Calculated properties

In experiments on Ni3Mn (Pm-3m), the volume is 11.60 Å³/atom (diffraction). At the r2SCAN level, L12 Ni3Mn shows a cell volume per atom of 11 A^3/atom.